{"formula": "beta-Sn-type InSb", "case": "(001) in-plane biaxial strain of -0.5%", "expt.": "unstrained InSb (F-43m): volume 33.85 Å³/atom (diffraction)", "xc": "r²SCAN", "volume per atom [Å³/atom]": 27.4}
{"formula": "orthorhombic RuB2", "case": "-0.8% [100] uniaxial strain", "expt.": "unstrained RuB2 (Pmmn): volume 8.97 Å³/atom (diffraction)", "xc": "PET-MAD-S 1.6 (machine-learned potential)", "volume per atom [Å³/atom]": 8.9}
{"formula": "GaInO3", "sg": "Cm", "case": "+1% [010] uniaxial strain", "xc": "GGA-PBE", "longest O–neighbour distance in the first coordination sphere [Å]": 2.238, "average Poisson strain [%]": -0.277}
{"formula": "NbCrHfN3", "sg": "I4mm", "case": "keeping the HfTiNbN3 lattice", "xc": "LAK", "electronic density of states near the Fermi level (within about 0.2 eV) [states/eV per atom]": 0.340, "spin polarization near the Fermi level [%]": 4.99, "max. atomic spin moment ms [Bohr magnetons]": 2.988}
{"formula": "SnZnCu2S3Se", "sg": "P1", "case": "+2.4% [010] uniaxial strain", "xc": "r²SCAN", "unit-cell edge length a [Å]": 5.429, "b-axis length [Å]": 5.619, "lattice parameter c [Å]": 6.686, "theoretical density [g cm⁻³]": 4.874, "⟨dNN⟩ [Å]": 2.341, "minimum first-shell distance around Zn [Å]": 2.342}
{"formula": "ordered Si2.5Ge0.5N4", "sg": "Pm", "xc": "GGA-PBE", "theoretical direct gap Eg,dir [eV]": 4.075}
{"formula": "InAlP2", "sg": "P-4m2", "case": "-0.5% biaxial strain in the (001) plane", "xc": "CHGNet 0.3.0+D3(BJ) (machine-learned potential)", "volume per atom [Å³/atom]": 22.2}
{"formula": "Nb2VScO8", "sg": "C222", "xc": "r²SCAN", "theoretical density [g cm⁻³]": 4.465, "⟨dNN⟩ [Å]": 1.989, "unit-cell edge length a [Å]": 5.568, "b-axis length [Å]": 9.881, "lattice parameter c [Å]": 5.539, "⟨d⟩ from the V site to its 6 NNs [Å]": 2.019}
{"formula": "SnCdBr6", "sg": "R3", "xc": "DFT-LDA", "electron band mass [m0]": 0.41}
{"formula": "CoPtNi2", "sg": "R-3m", "xc": "GGA-PBEsol", "formation energy [eV atom⁻¹]": 0.03}
{"formula": "MnCrLa2S6", "sg": "Fm-3m", "case": "keeping the La2TiMnS6 lattice", "xc": "GGA-PBEsol", "net magnetic moment μ [μB per atom]": 0.68}
{"formula": "CuPtCo", "sg": "P3m1", "xc": "DFT-LDA", "electronic density of states near the Fermi level (within about 0.2 eV) [states/eV per atom]": 0.945, "mean carrier speed at the Fermi energy [10⁵ m/s]": 3.642, "spin polarization near the Fermi level [%]": -61.74, "max. atomic spin moment ms [Bohr magnetons]": 1.679}
{"formula": "SnPb2I6", "sg": "P-3m1", "xc": "rVV10", "volume per atom [Å³/atom]": 42.2}
{"formula": "CrW2S6O3", "sg": "Cmmm", "xc": "GGA-PBEsol", "volume per atom [Å³/atom]": 23.0}
{"formula": "Ga6AsSb5", "sg": "Cm", "xc": "r²SCAN", "⟨d⟩ from the Ga site to its 4 NNs [Å]": 2.624}
{"formula": "IrTiO4", "sg": "Cmmm", "xc": "MACE-MPA-0 (machine-learned potential)", "remark": "without LO-TO splitting", "highest optical phonon frequency at Γ [1/cm]": 664}
{"formula": "SnGeO2", "sg": "Cm", "xc": "DFT-LDA", "hole conductivity effective mass (directional harmonic mean) [m0]": 1.042}
{"formula": "Ge2Sn", "sg": "P-3m1", "xc": "GGA-PBE", "frequency of the lowest Γ-point optical mode (negative values denote imaginary frequencies) [1/cm]": 42.12}
{"formula": "NbTi2ZrSi8", "sg": "Pm", "xc": "PET-OMAD-S (machine-learned potential)", "formation energy [eV atom⁻¹]": -0.65}
{"formula": "WMoS4", "case": "sheet", "xc": "Stillinger-Weber (force field)", "average in-plane Young's modulus of the sheet [N/m]": 110.1}
{"formula": "ordered Sn0.25Si0.75", "sg": "R3m", "case": "+3% [0001] uniaxial strain", "xc": "RPBE", "remark": "without LO-TO splitting", "highest optical phonon frequency at Γ [1/cm]": 434}
{"formula": "Nb3Si5C4Ge4", "sg": "Pm", "xc": "GGA-PBEsol", "formation energy [eV atom⁻¹]": 0.08}
{"formula": "zinc-blende BeS", "case": "+0.75% [001] uniaxial strain", "xc": "MACE-MPA-0 (machine-learned potential)", "elastic strain energy [meV/atom]": 0.275, "applied uniaxial stress (σ > 0 for tension) [GPa]": 0.828}
{"formula": "D03 Mn3Si", "xc": "GGA-PBEsol", "remark": "doubtful", "net magnetic moment μ [μB per atom]": 0.27}